Computed values

crystal & space group & system & functional & result & measured \\
\hline
monoclinic La$_{4}$S$_{2}$TeSeH$_{4}$ & C2/m & under biaxial strain of +2.4% in the (001) plane, other dimensions fixed & TPSSh & calculated E$_{g}$^dir 2.720 eV & - \\
tetragonal BSi$_{2}$As & I-42d & (100) plane strained biaxially by +1% & DFT-HSE06 & calculated E$_{g}$^dir 0.602 eV; energy relative to the unstrained structure 2.362 meV/atom; mean in-plane stress (negative in compression) 2.311 GPa & - \\
rock-salt tin monotelluride & Fm-3m & - & DFT-HSE06 & calculated E$_{g}$^dir 0.282 eV & band gap 0.18 eV (rock salt) \\
hexagonal barium nickelate & P6$_{3}$mc & - & HISS & calculated E$_{g}$^dir 3.756 eV & - \\
monoclinic PdTeO$_{3}$ & P2$_{1}$/m & - & DD-r2SCANH & calculated E$_{g}$^dir 2.676 eV & - \\
triclinic MgCaLi$_{2}$Br$_{4}$Cl$_{2}$ & P1 & uniaxial strain ∥ [010]: -1% & DFT-PBEsol & calculated E$_{g}$^dir 4.623 eV & - \\
monoclinic bismuth trioxide & - & (001) plane strained biaxially by -0.8% & DFT-HSE06 & calculated E$_{g}$^dir 3.570 eV & unstrained Bi2O3 (β, tetragonal, P-421c): band gap 2.58 eV \\
rhombohedral Hg$_{2}$CdMg$_{2}$Te$_{5}$ & R3m & - & DFT-PBEsol & calculated E$_{g}$^dir 0.175 eV & - \\
orthorhombic Cd$_{5}$Se$_{3}$Te$_{2}$ & Imm2 & under biaxial strain of +1.6% in the (010) plane, other dimensions fixed & DFT-HSE06 & calculated E$_{g}$^dir 1.252 eV; energy relative to the unstrained structure 5.014 meV/atom; mean in-plane stress (negative in compression) 1.547 GPa & CdSe0.6Te0.4 (hexagonal, P63mc): band gap 1.55 eV (film, optical absorption) \\
cubic vacancy-ordered double perovskite rubidium hexaiodotellurate & - & - & DFT-HSE06 & calculated E$_{g}$^dir 2.276 eV & - \\
orthorhombic TiSi$_{2}$C$_{3}$ & Pmm2 & - & DFT-PBEsol & calculated E$_{g}$^dir 1.262 eV & - \\
LaAuS2 & P21/m & +1.2% uniaxial strain along [100] & DFT-HSE06 & calculated E$_{g}$^dir 2.301 eV & - \\